First-principles data

Q: What does PBEsol give for BaSrNiBiO₆ in F-43m (remark: doubtful)?
A: The density of states within about 0.2 eV of the Fermi energy is 0.298 states/eV per atom.

Q: What does PBEsol give for GaPNSb in P3m1?
A: The density of states within about 0.2 eV of the Fermi energy is 0.270 states/eV per atom and the average v_F is 11.44 10⁵ m/s.

Q: What does vdW-DF-cx give for yttrium nickel borocarbide in I4/mmm (-2% biaxial strain in the (001) plane)?
A: The density of states within about 0.2 eV of the Fermi energy is 0.484 states/eV per atom, the E_strained − E_unstrained is 8.874 meV/atom and the mean biaxial stress (tension positive) is -6.944 GPa.

Task: estimate the PBEsol result for Ba₂CaReS₆ in I4/m.
Answer: density of states within about 0.2 eV of the Fermi energy 0.492 states/eV per atom

Q: What does PBE give for CsCl-type ruthenium monosilicide in Pm-3m (remark: doubtful)?
A: The density of states within about 0.2 eV of the Fermi energy is 0.116 states/eV per atom.

Q: What does PBEsol give for VGeSi in Fdd2 (+0.75% uniaxial strain along [100])?
A: The density of states within about 0.2 eV of the Fermi energy is 0.640 states/eV per atom, the E_strained − E_unstrained is 0.703 meV/atom and the stress along the uniaxial loading direction (positive for tension) is 2.173 GPa.

Task: estimate the r2SCAN result for zinc germanium nitride in P-6m2 (remark: doubtful).
Answer: density of states within about 0.2 eV of the Fermi energy 0.315 states/eV per atom

Task: estimate the PBE result for MoSiC₂ in P6₃mc (-2% biaxial strain in the (0001) plane).
Answer: density of states within about 0.2 eV of the Fermi energy 0.414 states/eV per atom, E_strained − E_unstrained 14.07 meV/atom and mean biaxial stress (tension positive) -9.547 GPa

Q: What does PBEsol give for cubic zirconium nitride?
A: The density of states within about 0.2 eV of the Fermi energy is 0.325 states/eV per atom, the average v_F is 10.39 10⁵ m/s, the isotropic shear modulus μ (Hill approximation) is 162.8 GPa, the aggregate Young's modulus Y (VRH) is 406.6 GPa, the stiffness matrix element C11 is 589.4 GPa and the stiffness matrix element C12 is 110.2 GPa.
Experiment gives it a shear modulus of 157 GPa (cubic rocksalt), a Young's modulus of 510 GPa (fcc), a C11 of 471 GPa (295 K, neutron scattering) and a C12 of 88 GPa (rock salt).

Task: estimate the PBEsol result for niobium dioxide in I4₁/amd (+0.5% uniaxial strain along [110]).
Answer: density of states within about 0.2 eV of the Fermi energy 0.248 states/eV per atom, E_strained − E_unstrained 0.194 meV/atom and stress along the uniaxial loading direction (positive for tension) 1.196 GPa

Q: What does r2SCAN give for ZrPt3Si3Ge in Pm (at 12 GPa)?
A: The density of states within about 0.2 eV of the Fermi energy is 0.357 states/eV per atom.

Task: estimate the PBEsol result for HfNbC₂ in P4/mmm.
Answer: density of states within about 0.2 eV of the Fermi energy 0.297 states/eV per atom and average v_F 7.114 10⁵ m/s

Q: What does r²SCAN+rVV10 give for CoRu in P3m1?
A: The density of states within about 0.2 eV of the Fermi energy is 1.158 states/eV per atom, the spin polarization P close to the Fermi level is -22.14 % and the maximum spin magnetic moment on a single atom is 1.952 Bohr magnetons.

Q: What does revTPSS give for manganese aluminum in Pm-3m?
A: The density of states within about 0.2 eV of the Fermi energy is 0.931 states/eV per atom, the average v_F is 2.791 10⁵ m/s, the spin polarization P close to the Fermi level is -82.00 % and the maximum spin magnetic moment on a single atom is 1.877 Bohr magnetons.
In experiments on MnAl (τ, P4/mmm), the ordered moment is 1.94 μB (for Mn).

Q: What does MS2 give for GeSiCSn in P3m1?
A: The density of states within about 0.2 eV of the Fermi energy is 0.174 states/eV per atom.

Q: What does PBE give for HfVH₃ in Cmcm?
A: The density of states within about 0.2 eV of the Fermi energy is 0.525 states/eV per atom, the spin polarization P close to the Fermi level is 24.78 % and the maximum spin magnetic moment on a single atom is 0.517 Bohr magnetons.